Compound	Symmetry	Case	Theory	Computed electronic band gap [eV]	experiment
Ag2SSnTe3Zn	No. 8	-	hybrid DFT (HSE06)	0.5	-
hcp Ar	No. 194	at a pressure of 1 GPa	rVV10	8.5	Ar (solid) at ambient pressure: band gap 14.15 eV (20 K, from exciton series limit, vacuum ultraviolet reflectance)
WIn8	I4/mmm	-	HSEsol	0.0	-
Au6CoMnPt	No. 8	-	hybrid DFT (HSE06)	0.0	-
FeNaO6Sb2	No. 146	lattice fixed to that of NaFeBi2O6	DFT (r2SCAN)	0.6	-
C12H8AgN5O3	No. 5	at a pressure of 4.5 GPa	HISS+SOC	3.4	-
MgCu2O3	Pmmn	+2.25% shear strain between [001] and [010]	DFT (PBEsol)	0.0	unstrained MgCu2O3 (Pmmn): band gap 1.0 eV
TiTa5NiPt	Pmm2	-	hybrid DFT (HSE06)	0.0	-
LiAgAl2Sn2Se8	Imm2	+0.5% uniaxial strain along [001]	GW (G0W0 from PBEsol)	0.6	-
HfGe2SiO8	Pmmn	-	hybrid DFT (HSE06)	4.0	-
LuScNb2Si2	P21/m	-	r2SCAN+SOC	0.0	-
Fe4LiP4U	No. 65	-	TASK	0.0	-
Mg5Zr4	No. 139	under biaxial strain of -2% in the (110) plane	r2SCAN+D3(BJ)	0.0	-
Hg3Te5Zn2	No. 119	-	B3LYP	0.9	-
CaCuO2	No. 65	-	PBEsol+DMFT	1.2	CaCuO2 (P4/mmm): band gap 1.5 eV
FMgPPb	No. 129	-	hybrid DFT (HSE06)	1.2	-
Ca4Sn2S3O5	Pm	+1% biaxial strain in the (001) plane	hybrid DFT (HSE06)	1.9	-
zinc-blende BP	No. 216	-	HSE06@PBE	2.0	band gap 2.0 eV (zinc blende)
CoIn6	No. 123	uniaxially strained by +2% along [100], zero transverse strain	hybrid DFT (HSE06)	0.0	-
C18H12F4	No. 2	under uniaxial strain of +2% in the [010] direction	r2SCAN+D3(BJ)	1.6	-
pyrochlore Lu2O7Ru2	-	-	DFT-LDA	0.0	-
Pb4Sn3Te7	No. 160	under biaxial strain of -3.6% in the (0001) plane	hybrid DFT (HSE06)	0.0	-
C6H6In2F2Se4	P-1	at 1 GPa	mTASK	4.1	-
rhombohedral CNi3	-	-	MVS	0.0	-
SrGeTe2	P4/mmm	-	hybrid DFT (HSE06)	1.2	-
Bi4SSeTe4	No. 10	under uniaxial strain of -1.5% in the [010] direction	PBEsol0	1.4	-
cubic pyrochlore Ca2O7Ta2	-	under uniaxial strain of +0.8% in the [111] direction	hybrid DFT (HSE06)	3.8	-
C16H16N2S4	P-1	at 4 GPa	HSE06+D3	2.6	-
Co3FeMnNi3	No. 66	under biaxial strain of -2% in the (001) plane	hybrid DFT (HSE06)	0.0	-
MoS3Sr	No. 221	-	hybrid DFT (HSE06)	0.0	-
Hf2Se8SnZr	No. 12	-	hybrid DFT (HSE06)	0.0	-
Xe	Fm-3m	-	r2SCAN+rVV10	6.8	Xe (solid, Fm-3m): band gap 9.27 eV